rhombohedral perovskite GaLaO3, biaxially strained by +1.2% in the (0001) plane; HSE06@PBE; calculated band gap 4.65 eV; vs lab value: unstrained GaLaO3 (orthorhombic perovskite, Pnma): band gap = 4.4 eV
S5Se3Sn4 [Cm, monoclinic], Cm ordering, 54% unlike pairs; PBE+D3; calculated band gap 0.84 eV; vs lab value: SnS1.25Se0.75 (alloy, P-3m1): optical gap = 1.71 eV (300 K, piezoreflectance)
HfSn3Te8 [P-3m1, trigonal]; PBE0; calculated band gap 0.00 eV
Y2AlInN4 [I-4m2]; AM05; calculated band gap 1.53 eV
O6TeW [R-3, rhombohedral], biaxially strained by +3% in the (0001) plane; GW (G0W0 from PBE); calculated band gap 2.70 eV
SSe3W2, 2D form, +1% uniaxial strain along the shortest lattice vector; HSE06@PBE; calculated band gap 2.03 eV
CaCdHg6S8 [P-42m, tetragonal], P = 2 GPa; GLLB-SC; calculated band gap 1.03 eV
CdHgSb [F-43m, cubic], at the lattice parameters of AgCdSb; MS2; calculated band gap 0.00 eV
Co3GePd3Si2 [P-6, hexagonal]; DFT-PBEsol; calculated band gap 0.00 eV
HfSeO, sheet; RPBE; calculated band gap 1.26 eV
MgZn3O4 [Pmm2]; DFT-r2SCAN; calculated band gap 1.71 eV; vs lab value: Mg0.25Zn0.75O (alloy, wurtzite, P63mc): band gap = 3.8 eV (film, 300 K, optical absorption)
LiNbO3-type ZnSnO3 [R3c]; SCAN; calculated band gap 1.78 eV; vs lab value: band gap = 3.4 eV
GeSi3 [R3m, rhombohedral]; PBE+SOC; calculated band gap 0.52 eV
HfTiAs2Br2, sheet, +1% biaxial strain in its plane; DFT-PBE; calculated band gap 1.36 eV
C2MoZr [R-3m, rhombohedral]; LAK; calculated band gap 0.00 eV
WZ aluminium arsenide; DFT-PBEsol; calculated band gap 1.63 eV; vs lab value: AlAs (zincblende, F-43m): band gap = 2.15 eV (300 K, indirect, excitonic gap, photoluminescence)
SnGe3O8 [C2/m], -0.5% biaxial strain in the (001) plane; PBE0@PBE; calculated band gap 3.42 eV
Ge5Sn2Te7 [C2/m, monoclinic]; DFT (LDA); calculated band gap 0.00 eV
CuInMn2Te4 [I-42m, tetragonal]; DFT-PBEsol; calculated band gap 0.83 eV
Bi2STe2 [R-3m, rhombohedral], +1.6% (0001) biaxial strain, out-of-plane dimension fixed; DFT-HSE06; calculated band gap 0.40 eV; vs lab value: unstrained Bi2STe2 (R-3m): band gap = 0.22 eV (polycrystal, from the Seebeck coefficient against temperature)
SrPbTi2O6 [P4mm]; DFT-HSE06; calculated band gap 2.72 eV; vs lab value: Pb0.5Sr0.5TiO3 (alloy): optical gap = 3.55 eV (film)
CdSeTe2Zn2 [Cm, monoclinic]; r2SCAN+rVV10; calculated band gap 1.19 eV
MoS4Se4W3 [Pmm2, orthorhombic], biaxially strained by -2% in the (010) plane; HSE06@PBE; calculated band gap 1.34 eV
InN5Sc2Y2 [R3m, rhombohedral], -2.25% uniaxial deformation along [0001]; SCAN; calculated band gap 0.94 eV
AlN (aluminium nitride), -1.5% uniaxial deformation along [11-20]; HSE06@PBE; calculated band gap 5.50 eV; vs lab value: unstrained AlN (P63mc): band gap = 6.02 eV (298 K, direct)
InSbSe3 [R3m, rhombohedral]; DFT-HSE06; calculated band gap 0.55 eV; vs lab value: InSbSe3 (Pnma): band gap = 0.92 eV (optical measurement)
open-framework elemental silicon (Si24), P = 2 GPa; HSE06@PBE; calculated band gap 1.01 eV; vs lab value: Si (Si24, orthorhombic, Cmcm) at ambient pressure: band gap = 1.3 eV (direct, approximate value)
CdSe (cadmium(II) selenide), 2D form; HSE06@PBE; calculated band gap 1.04 eV
cubic perovskite lead metastannate; GW (G0W0 from PBE); calculated band gap 2.15 eV; vs lab value: PbSnO3 (Fd-3m): band gap = 2.8 eV (powder, UV-vis diffuse reflectance)
AgCuNa2O4 [Amm2, orthorhombic], biaxially strained by +1.5% in the (100) plane; DFT-PBE; calculated band gap 0.31 eV
MoNbSe8W2 [Pmm2, orthorhombic], +1.5% uniaxial deformation along [001]; DFT (LDA); calculated band gap 0.00 eV
sillimanite (Al2O5Si), biaxially strained by +0.8% in the (100) plane; DFT-r2SCAN; calculated band gap 5.88 eV; vs lab value: unstrained Al2O5Si (Pnma): band gap = 9.1 eV (single crystal, XPS valence edge plus core-level electron energy loss onset)